Within PBE0, KSc(SO₄)₂ (space group C2) is found to have a V/N of 16.6 Å³ per atom. Within r²SCAN, the Gd-Mg-Tl compound GdMg₂Tl₅ (space group P4/mmm) is found to have a V/N of 26.6 Å³ per atom. Within r²SCAN, the thallium aluminum telluride TlAl₃Te₅ (space group P2₁) is found to have a V/N of 34.6 Å³ per atom. LiLuO2 (space group P21/m) was studied in HSE, where its V/N equals 10.5 Å³ per atom. Within r²SCAN, the barium uranium zirconium oxide Ba₂UZrO₆ (space group Fm3̄m) is found to have a V/N of 16.2 Å³ per atom. the silver vanadium chloride AgVCl₄ (space group Imma) was studied in r2SCAN+rVV10, where its V/N equals 24.6 Å³ per atom. Within r²SCAN, the sodium bismuth gallium oxide Na₂Bi₂Ga₂O₇ (space group P3̄) is found to have a V/N of 15.8 Å³ per atom. Sr2As2O3Se2 (space group C2/c) was studied in r²SCAN, where its V/N equals 21.5 Å³ per atom. Within GGA-PBE, the strontium ruthenium boride SrRu₂B₂ (space group I4/mmm) is found to have a V/N of 17.0 Å³ per atom. the barium hafnium fluoride BaHfF₆ (space group P2₁2₁2) was studied in r2SCAN+rVV10, where its V/N equals 13.3 Å³ per atom. Within r²SCAN, LiGeBO4 (space group I212121) is found to have a V/N of 8.8 Å³ per atom. In the lab, LiGeBO4 (Fmm2) shows a volume of 9.97 Å³/atom (diffraction). Within GGA-PBEsol, BiCrSiO₅ (space group C2/c) is found to have a V/N of 11.6 Å³ per atom. Within GGA-PBE, La2MgPdO6 (space group P21/c) is found to have a V/N of 12.7 Å³ per atom. Within r²SCAN, the calcium nickel silicide Ca₅Ni₉Si₄ (space group R3̄m) is found to have a V/N of 14.9 Å³ per atom. Within r2SCAN+rVV10, the rubidium lutetium indium bromide Rb₂LuInBr₆ (space group P2₁) is found to have a V/N of 35.6 Å³ per atom. Within r2SCAN+D4, HgIBr (space group Pnma) is found to have a V/N of 36.5 Å³ per atom.